Calculated properties

* C₇H₃ClN₂O₂ (space group P-1, #2), at 3 GPa: r2SCAN+D3(BJ)-ATM theoretical minimum direct band gap 2.734 eV
* LuTe₂Tl (space group P6₃/mmc, #194), in the unit cell of CsLuTe₂: HSE06 hybrid DFT theoretical minimum direct band gap 2.682 eV, arithmetic mean of the Voigt and Reuss shear moduli 11.09 GPa, polycrystalline Young's modulus (Hill) 27.34 GPa, c11 42.23 GPa, c12 9.59 GPa, c13 4.07 GPa
* orthorhombic BaCu₂Se₂: M06-HF theoretical minimum direct band gap 6.973 eV, median of the energy distribution of optical transitions 11.43 eV; vs lab value: band gap = 1.63 eV (diffuse reflectance)
* TiMo2S8 (space group P-3m1): rev-vdW-DF2 theoretical minimum direct band gap 0.246 eV
* Al₄BInP₆ (space group Cm, #8): HSE06 hybrid DFT theoretical minimum direct band gap 1.565 eV, median of the energy distribution of optical transitions 5.648 eV
* OSeZn₂ (space group P-4m2, #115): DFT (PBEsol) theoretical minimum direct band gap 0.383 eV
* wurtzite GaAs (space group P63mc), +1.8% shear strain between [0001] and [1-100]: TPSSh theoretical minimum direct band gap 1.160 eV, median of the energy distribution of optical transitions 4.408 eV; vs lab value: unstrained GaAs (cubic, F-43m): band gap = 1.4 eV (298 K)
* C₄H₉AsO₄S (space group Pc, #7): HSE03 theoretical minimum direct band gap 5.079 eV
* C₁₀H₈N₂S₂ (space group P2₁/c, #14), at 1 GPa: HSE06+D3 theoretical minimum direct band gap 3.891 eV
* BaAg2SnSe4 (space group I-42m): M06-SX theoretical minimum direct band gap 1.855 eV
* Ba₄CdO₅ (space group I4/m, #87): BLYP theoretical minimum direct band gap 2.266 eV
* ordered CdPb₂Se₁.₅S₁.₅ (space group P1, #1): DFT (PBEsol) theoretical minimum direct band gap 1.054 eV
* Al₅AsGaP₅ (space group P3m1, #156), (0001)-plane biaxial strain: -3.6%: MS2 theoretical minimum direct band gap 2.327 eV
* Ba2Bi2O5 (space group P21/c), at 3 GPa: DFT (PBEsol) theoretical minimum direct band gap 1.902 eV
* scheelite-type BaMoO₄, (001)-plane biaxial strain: +1.5%: HSE06 hybrid DFT theoretical minimum direct band gap 5.682 eV, energy relative to the unstrained structure 2.001 meV atom⁻¹, mean in-plane normal stress in the tension-positive convention 1.408 GPa; vs lab value: unstrained BaMoO4 (scheelite, I41/a): optical gap = 4.3 eV (powder, solid-state synthesis at 900 C, crystallite size 154 nm, UV-Vis absorption)
* Mg₆SSeTe₄ (space group P3m1, #156): HSE06 hybrid DFT theoretical minimum direct band gap 2.668 eV